CaLaPtCu in Amm2 by SevenNet-0 (machine-learned potential) → volume per atom 24.1 Å3/atom
W3Se2Te4 in No. 187, -1.6% uniaxial strain parallel to [0001] by r²SCAN+rVV10 → volume per atom 24.3 Å3/atom
K3InBr4 in No. 139 by LDA → volume per atom 32.6 Å3/atom
Al2S2IBr in No. 8 by HSE06+D3 → volume per atom 30.0 Å3/atom
HgGa2PbBr4 in No. 12 by HSE06 → volume per atom 33.6 Å3/atom
Sc3RhAl3Sn2 in No. 189 by r2SCAN → volume per atom 19.4 Å3/atom
Ge2Si in I-4m2 by HSE06 → volume per atom 21.9 Å3/atom
PCl2Br in No. 1 by r²SCAN+D3(BJ) → volume per atom 31.2 Å3/atom
Cu2MnGeS4 in I-4 by r2SCAN → volume per atom 19.0 Å3/atom
HfSnO4 in No. 113 by r²SCAN+SOC → volume per atom 12.3 Å3/atom
MgHg3S4 in P-43m by PET-OMAD-S (machine-learned potential) → volume per atom 24.5 Å3/atom
BaCaNi in No. 11, -1% uniaxial strain parallel to [100] by r2SCAN → volume per atom 35.2 Å3/atom
CaZn4 in No. 139 by PBEsol → volume per atom 18.1 Å3/atom
B2 CoGa in No. 221 by AM05 → volume per atom 11.6 Å3/atom; vs observed: volume = 11.98 Å³/atom (diffraction)
Ba2VO4 in No. 139 by PET-OMat-S (machine-learned potential) → volume per atom 15.8 Å3/atom
Sc3PtZn2 in No. 164 by PBEsol → volume per atom 17.6 Å3/atom
MgSn5 in No. 189 by PET-OMat-S (machine-learned potential) → volume per atom 26.6 Å3/atom
CsRb2Na3P2 in No. 166 by vdW-DF3-opt2 → volume per atom 35.1 Å3/atom
FrBiBr6 in No. 148 by PBE0-1/3+SOC → volume per atom 40.3 Å3/atom
La4Ga2Al in No. 166 by BEEF-vdW → volume per atom 29.8 Å3/atom
InAl3As4 in No. 121 by PET-OMat-S+D3(BJ) (machine-learned potential) → volume per atom 24.0 Å3/atom
SnPb2O6 in No. 12 by SevenNet-l3i5 (machine-learned potential) → volume per atom 14.6 Å3/atom
Cs2SrMg2S4 in No. 12 by PET-OMAD-S (machine-learned potential) → volume per atom 28.7 Å3/atom
InAl3N3P in No. 38 by PBEsol → volume per atom 13.7 Å3/atom